Computed values

formula, symmetry, case, functional, remark, magnetization M [μB/atom], measured
GaCo4Y, F-43m, -3% uniaxial strain along [001], SCAN, -, 1.0, "unstrained GaCo4Y (alloy, P6/mmm): saturation moment per atom 0.7167 μB (4 K, magnetisation to 9 T)"
MnCd4SeTe4, R3m, -, r2SCAN, not the ground state, 0.5, -